* MgMoO4 (P-1, triclinic): r²SCAN ΔE_f -2.5 eV per atom [observed: MgMoO4 (C2/m): formation enthalpy = -1400 kJ/mol (298 K, Kubaschewski's thermochemical tables)]
* La10Os7Ir3Si10 (P21, monoclinic): r²SCAN ΔE_f -0.7 eV per atom
* Mg7Nb18O36 (Pm): r²SCAN ΔE_f -2.7 eV per atom
* Tl4Ca8MnTa10NbO39 (P1, triclinic): r2SCAN+U ΔE_f -3.1 eV per atom
* Cu3MnS4 (P-43m, cubic): r²SCAN ΔE_f -0.5 eV per atom
* Hf2NbC2 (C2/c, monoclinic): r²SCAN ΔE_f -0.8 eV per atom
* Pt2AlGe (P21/c): r²SCAN ΔE_f -0.8 eV per atom
* NaCaCuSiC6 (P3m1): r²SCAN ΔE_f -0.1 eV per atom
* U2CuAu3 (Fmmm, orthorhombic): r²SCAN ΔE_f -0.4 eV per atom
* BaGeO3 (P212121): r²SCAN ΔE_f -2.5 eV per atom
* Ti15Sn4MoO40 (P1, triclinic): r2SCANh ΔE_f -3.0 eV per atom
* TlGa2(BO3)3 (Cc, monoclinic): r2SCAN+rVV10 ΔE_f -2.1 eV per atom